Simulation summary

cubic CoSnSi in No. 216 | DFT-LDA (remark: without LO-TO splitting) | highest Γ-point phonon frequency 247 cm^-1
orthorhombic HfTiPt2W2 in No. 44, at the lattice parameters of HfTiNi2W2 | r²SCAN (remark: without LO-TO splitting) | highest Γ-point phonon frequency 328 cm^-1
Ca2CuO3 in Immm, -2% uniaxial strain along [100] | PET-OMat-S (machine-learned potential) (remark: without LO-TO splitting) | highest Γ-point phonon frequency 622 cm^-1; vs measured: unstrained Ca2CuO3 (Immm): highest zone-centre phonon = 670 cm⁻¹ (powder, FTIR transmission)
Ti2CSi in Pmc21 | PET-MAD-S 1.6 (machine-learned potential) (remark: without LO-TO splitting) | highest Γ-point phonon frequency 530 cm^-1